According to r²SCAN-L, Mg2As2O7 [P-1] has a calculated direct gap E_g,dir of 3.523 eV.
According to r²SCAN+D3(BJ)-ATM, C7H8O2Te [P-1] has an atomic volume of 10.7 Å^3/atom.
Experiment gives FeAs (Pnma) a volume of 13.82 Å³/atom (diffraction). At the DFT-PBEsol level, FeAs [No. 194] (remark: not the ground state) shows an atomic volume of 13.5 Å^3/atom.
At the DFT-PBEsol level, ScSrS2 [No. 74] (C2/m ordering) shows an atomic volume of 21.3 Å^3/atom.
According to r²SCAN+rVV10, SiSe2 [No. 72] has a calculated direct gap E_g,dir of 2.548 eV.
At the vdW-DF3-opt2 level, SnAg2GeTe4 [No. 42] (remark: doubtful: it includes the strain energy of another functional's geometry) shows a ΔE_f of -0.03 eV atom⁻¹.
At the DFT (LDA) level, USbS [I4/mmm] (remark: doubtful: it includes the strain energy of another functional's geometry) shows a ΔE_f of -0.85 eV atom⁻¹.
Experiment gives GaP0.5As0.5 (alloy, F-43m) a band gap of 2.05 eV. At the DFT-HSE06 level, ordered GaP0.5As0.5 [No. 8] shows a calculated electronic band gap of 2.05 eV.
According to DFT-r2SCAN, YAuZn4 [F-43m] has a reflectance at 589 nm of 67.70 %, a real part of the complex refractive index at 589 nm of 2.720, a k at 589 nm of 4.455, a real part of the complex refractive index at 193 nm of 0.909 and a k at 193 nm of 1.987.
At the WC level, YSc2AlC [P4/mmm] (remark: doubtful: it includes the strain energy of another functional's geometry) shows a ΔE_f of -0.56 eV atom⁻¹.
As measured, RuO2 (P42/mnm) has a band gap of 0 eV (rutile, metallic, no gap). At the PBEsol+DMFT level, RuO2 [No. 136] shows a calculated electronic band gap of 0.00 eV.
According to LDA+SOC, Li3Ge [No. 225] has a density of electronic states g(E) within roughly 0.2 eV on either side of the Fermi level of 0.329 states/eV per atom.
According to DFT-HSE06, GeCu3O4 [No. 7] has a net spin moment of 0.12 μ_B/atom.
In the lab, C6H6N2O5 (P21/c) at ambient pressure shows a volume of 10.14 Å³/atom (150 K, diffraction). At the r²SCAN+rVV10 level, C6H6N2O5 [P21/c] (at 4 GPa) shows an atomic volume of 8.3 Å^3/atom.
According to DFT-r2SCAN, Ni4Pt3Mn [No. 123] (+1% isotropic strain within the (001) plane) (remark: not the ground state; doubtful) has a μ_orb of the most magnetic element of 0.011 Bohr magnetons, a strain-induced change in total energy of 1.420 meV atom⁻¹ and a mean in-plane stress σ_∥ (positive = tensile) of 1.730 GPa.
At the DFT-PBEsol level, TaAsP [P2/c] shows an atomic volume of 16.7 Å^3/atom.